Computed values

* Nb3CrC3 (No. 160): r2SCAN volume 11.6 Å³ per atom
* Sc5GaN6 (C2/m), +3% biaxial strain in the (001) plane: HSE06 volume 11.6 Å³ per atom
* Eu2PBr (No. 166), +2% uniaxial strain parallel to [11-20]: SevenNet-0 (machine-learned potential) volume 29.8 Å³ per atom; vs experiment: unstrained Eu2PBr (R-3m): volume 30.39 Å³/atom (diffraction)
* BaLaFe4O7 (No. 82): MACE-MPA-0 (machine-learned potential) volume 15.2 Å³ per atom
* LaAg5 (No. 216): HSE06 volume 20.9 Å³ per atom
* bcc palladium: PBEsol volume 14.7 Å³ per atom; vs experiment: Pd (Fm-3m): volume 14.75 Å³/atom (diffraction)
* C5H5FBrN (No. 11): r²SCAN+D3(BJ) volume 12.1 Å³ per atom
* MoPd2Cu (No. 139): PBEsol volume 13.8 Å³ per atom
* K2InGaTe4 (I-4), I-4 order with 100% unlike pairs: PET-MAD-S 1.6 (machine-learned potential) volume 38.4 Å³ per atom
* Mg4Sn3 (Immm): HSE06 volume 23.4 Å³ per atom
* TaCo2 (No. 12): PBEsol volume 12.4 Å³ per atom; vs experiment: TaCo2 (Fd-3m): volume 12.59 Å³/atom (diffraction)
* MgZr4N5 (No. 71), (001)-plane biaxial strain: -1.5%: PET-OMAD-S (machine-learned potential) volume 11.3 Å³ per atom
* δ-dinickel silicide, -1% uniaxial strain parallel to [010]: PBEsol volume 10.6 Å³ per atom; vs experiment: unstrained Ni2Si (Pnma): volume 10.92 Å³/atom (diffraction)
* K2NaYCl6 (No. 148), (0001)-plane biaxial strain: +1.5%: HSE06 volume 30.1 Å³ per atom
* BaPbAl4S8 (No. 89), (100)-plane biaxial strain: -3%: MACE-MPA-0 (machine-learned potential) volume 24.1 Å³ per atom
* Al4N3P (No. 8): MACE-MPA-0 (machine-learned potential) volume 12.9 Å³ per atom